formula	space group	system	functional	remark	result	measured
NbW3S7Te	#156	-	rVV10	-	density of states within about 0.4 eV of the Fermi level 0.236 states/eV per atom	-
NbW2Mo8	#12	(010) plane strained biaxially by -0.8%	TM	-	density of states within about 0.4 eV of the Fermi level 0.537 states/eV per atom	-
Pb3Si3C8	R3m	on the lattice of Ge3Si3C8	r2SCAN	doubtful: the average over energy may be far from the value at the Fermi level itself, and can even change the other way	density of states within about 0.4 eV of the Fermi level 0.074 states/eV per atom	-
FeCr2S4	#227	+1% uniaxial deformation along [001], cell otherwise fixed	r2SCAN	-	density of states within about 0.4 eV of the Fermi level 0.362 states/eV per atom; spin polarisation near the Fermi level 96.70 %; largest spin moment on one atom 3.223 μB	unstrained FeCr2S4 (Fd-3m): ordered moment = 4.2 μB (powder, for Fe, neutron diffraction)
Nb2MoAl12	Cm	-1% uniaxial strain along [010]	r2SCAN	-	density of states within about 0.4 eV of the Fermi level 0.423 states/eV per atom; energy relative to the unstrained cell 1.098 meV/atom; uniaxial stress, positive in tension -1.974 GPa	-
Ti9O17	#2	-	GFN1-xTB (tight binding)	-	density of states within about 0.4 eV of the Fermi level 0.898 states/eV per atom	-
Ti2Rh2Co2ZnAl	#115	P-4m2 ordered phase, 33% dissimilar pairs	r2SCAN	-	density of states within about 0.4 eV of the Fermi level 0.525 states/eV per atom; energy relative to the P-4m2 order with 100% unlike pairs 66.95 meV/atom	-
NiSeS	#198	-	LDA	-	density of states within about 0.4 eV of the Fermi level 0.611 states/eV per atom	-
GdCoPbSi2	#40	-	r2SCAN	-	density of states within about 0.4 eV of the Fermi level 0.353 states/eV per atom; spin polarisation near the Fermi level -0.90 %; largest spin moment on one atom 6.795 μB	-
HfTiTa2Si8	#3	sheared by +6.75% between the [001] and [010] axes	WC	-	density of states within about 0.4 eV of the Fermi level 0.276 states/eV per atom	-
CsMnFeCl6	#162	-	r2SCAN	doubtful: the run may have ended in a false, metastable or unconverged electronic or spin state	density of states within about 0.4 eV of the Fermi level 0.526 states/eV per atom; spin polarisation near the Fermi level -16.89 %; largest spin moment on one atom 4.281 μB; energy relative to the P312 order 27.37 meV/atom	-
HfTa2W8	C2/m	+1.5% uniaxial strain along [001], other dimensions held	HSE06	-	density of states within about 0.4 eV of the Fermi level 0.428 states/eV per atom; energy relative to the unstrained cell 4.801 meV/atom; uniaxial stress, positive in tension 6.118 GPa	-
NiSbO4	#109	-	PBEsol	-	density of states within about 0.4 eV of the Fermi level 0.284 states/eV per atom; spin polarisation near the Fermi level -4.91 %; largest spin moment on one atom 0.786 μB	-
VZnHgGa	#38	-	HISS	-	density of states within about 0.4 eV of the Fermi level 0.237 states/eV per atom	-
CuGa4MnSe8	#160	(0001) plane strained biaxially by +1.5%	r2SCAN	-	density of states within about 0.4 eV of the Fermi level 0.171 states/eV per atom; spin polarisation near the Fermi level 77.98 %; largest spin moment on one atom 4.082 μB; energy relative to the unstrained cell 4.257 meV/atom; mean in-plane stress, positive in tension 2.086 GPa	-
RhNiSi3Ge	#8	-	optPBE-vdW	doubtful: the average over energy may be far from the value at the Fermi level itself, and can even change the other way	density of states within about 0.4 eV of the Fermi level 0.276 states/eV per atom	-
Ru2ZnGa	I4/mmm	-	SCAN+rVV10	-	density of states within about 0.4 eV of the Fermi level 0.880 states/eV per atom	-
Pd4S	#114	-	rev-vdW-DF2	-	density of states within about 0.4 eV of the Fermi level 0.609 states/eV per atom	-
YZn2AlGa	#28	-	r2SCAN	-	density of states within about 0.4 eV of the Fermi level 0.233 states/eV per atom	-
Y2Hf3ZrRh6	I4mm	-	v2-sregTM	-	density of states within about 0.4 eV of the Fermi level 0.755 states/eV per atom	-
Sc8Ru2ZnCd	#139	-	PBEsol	-	density of states within about 0.4 eV of the Fermi level 1.107 states/eV per atom; spin polarisation near the Fermi level 8.10 %; largest spin moment on one atom 0.170 μB	-
Cu9In2Ge	P4/mmm	+1% biaxial strain in the (110) plane	HSE06	-	density of states within about 0.4 eV of the Fermi level 0.260 states/eV per atom; energy relative to the unstrained cell 1.842 meV/atom; mean in-plane stress, positive in tension 1.959 GPa	-
Fe2Ni5Pd5	#25	Pmm2 ordered phase, 38% dissimilar pairs	r2SCAN	-	density of states within about 0.4 eV of the Fermi level 0.799 states/eV per atom; spin polarisation near the Fermi level -66.02 %; largest spin moment on one atom 3.368 μB; energy relative to the Pmmm order with 67% unlike pairs 8.792 meV/atom	-
Ge3Bi2Te6	#160	external pressure of 2 GPa	r2SCAN	-	density of states within about 0.4 eV of the Fermi level 0.263 states/eV per atom	-